Calculated properties

We ran r²SCAN+rVV10 on Au3BiI6 (P-1) and found that its formation energy per atom is -0.20 eV atom⁻¹.

We ran r²SCAN+U on Al2O3 (C2/m) and found that its magnetic moment is 0.00 μB per atom.

We ran r²SCAN+U on BiFe(BO3)2 (R-3) and found that its magnetic moment is 0.00 μB per atom.

When FeMoB2 (Pnma) is calculated with r2SCAN, the theoretical density is 7.75 g cm⁻³, the atomisation energy per atom is 5.99 eV atom⁻¹ and the density of states at the Fermi energy is 0.407 per eV per atom.

We ran an optimally tuned hybrid (PBE-based, with a spin-orbit correction) on V4Ta4Ba11O31 (R-3m) and found that its computed smallest vertical gap minus fundamental gap at the optimally tuned hybrid level is 0.00 eV.

When MgAgN (Fddd) is calculated with r²SCAN+rVV10, the formation energy per atom is -0.24 eV atom⁻¹.

When V2ThBaO8 (I-4m2) is calculated with r2SCAN, the magnetic moment is 0.00 μB per atom.

We ran r²SCAN+rVV10 on BiMgLa (I4/mmm) and found that its volume is 29.3 Å³/atom.

When AlBF6 (Fm-3m) is calculated with PBE, the computed minimum direct band gap is 6.80 eV.

When barium titanium sulfide (BaTiS3) (P21) is calculated with r2SCAN, the computed band gap Eg is 0.23 eV. Measurements on BaTiS3 (quasi-1D hexagonal, P63cm) find a band gap of 0.28 eV (optical absorption).

When Ge2TeI2 (R-3m) is calculated with HSE06, the computed minimum direct band gap is 1.64 eV.

We ran r2SCAN on RhCuTeSe3 (Pm) and found that its theoretical density is 7.09 g cm⁻³, its energy relative to competing phases is 38 meV per atom, its atomisation energy per atom is 3.49 eV atom⁻¹ and its density of states at the Fermi energy is 0.27 per eV per atom.

We ran r2SCAN on Ni2LiN (P4/mmm) and found that its formation energy per atom is -0.13 eV atom⁻¹.

When Th2Y3P4 (R-3m) is calculated with r²SCAN+rVV10, the theoretical density is 6.31 g cm⁻³, the atomisation energy per atom is 5.98 eV atom⁻¹ and the density of states at the Fermi energy is 0.488 per eV per atom.

When Mn2AgO4 (P2/m) is calculated with r²SCAN+U (remark: the magnetic order is undecided), the magnetic moment is 1.00 μB per atom.

We ran PBEsol on TaHf2CaN5 (Cm) and found that its formation energy per atom is -1.52 eV atom⁻¹.

When Ta2BaCsS6 (P-3m1) is calculated with HSE06, the computed band gap Eg is 0.21 eV.

When BeCo2Si2 (P-4c2) is calculated with r2SCAN, the volume is 10.8 Å³/atom.

We ran r²SCAN+U on elpasolite CoKRb2F6 (no spin) and found that its volume is 16.3 Å³/atom.

We ran r2SCAN on Ba4CoO5 (Pmmm) and found that its volume is 18.9 Å³/atom.

When lithium trifluoroberyllate (LiBeF3) (Ibam) is calculated with HSE06, the formation energy per atom is -3.30 eV atom⁻¹. Measurements on LiBeF3 (phase not stated) find a formation enthalpy of -3.424 eV/atom (298 K).

We ran r²SCAN+U on uranyl chloride (UO2Cl2) (I4122) and found that its volume is 49.7 Å³/atom. Experiment gives UO2Cl2 (Pnma) a volume of 20.99 Å³/atom (diffraction).

When AuHg2AgO4 (P-1) is calculated with vdW-DF3-opt2, the magnetic moment is 0.00 μB per atom.

When LiMn2CuP2 (P-4m2) (transition: Néel) is calculated with r²SCAN fit to orders, Monte Carlo, the Néel temperature from energy mapping is 773 K.

When pašavaite (Pb2Pd3Te2) is calculated with PBE, the magnetic moment is 0.00 μB per atom.

When CsKVF7 (P21/m) is calculated with r²SCAN+U, the average voltage vs. Li down to 1.5 V is 3.22 V, the Li storage capacity down to 1.5 V is 264 mAh/g and the volume change on Li uptake down to 1.5 V is -2 %.

When ReCsCl5 (P4/mmm) is calculated with r²SCAN+rVV10, the maximum magnetic moment on an individual atom is 1.72 Bohr magnetons, the magnetization is 0.00 T and the FM stabilisation energy against the most favourable competing order is -55.5 meV per magnetic atom.

We ran r²SCAN+rVV10 on red lead (Pb3O4) (Pnnm) and found that its volume is 17.8 Å³/atom. When Pb3O4 (Pbam) is measured, the volume is 18.12 Å³/atom (5 K, diffraction).

We ran r2SCAN on NaAg4GaO4 (C2221) and found that its theoretical density is 6.44 g cm⁻³ and its atomisation energy per atom is 3.57 eV atom⁻¹.

We ran r2SCAN on Al2LiSbO6 (R3) and found that its computed band gap Eg is 4.45 eV.

When Cs6Cu3Cl10 (C2) is calculated with r²SCAN+rVV10, the formation energy per atom is -1.74 eV atom⁻¹.

When MoWCl6 (C2) is calculated with r²SCAN+U+rVV10, the volume is 24.2 Å³/atom.